DFT results

Experimentally, MnBiVO5 (P-1) has a band gap of 1.8 eV (powder, diffuse reflectance). r²SCAN+rVV10 gives MnBiVO$_{5}$ in P$\bar{1}$ a theoretical largest eigenvalue gap in the neighborhood of the Fermi level of 1.496 eV and a theoretical energy gap between occupied and unoccupied states of 1.496 eV.
hybrid DFT (HSE06) predicts that Al substituting for Zn in LaInZnTe3 in Cmcm (1 in 6) has a theoretical largest eigenvalue gap in the neighborhood of the Fermi level of 1.503 eV and a theoretical energy gap between occupied and unoccupied states of 0.000 eV.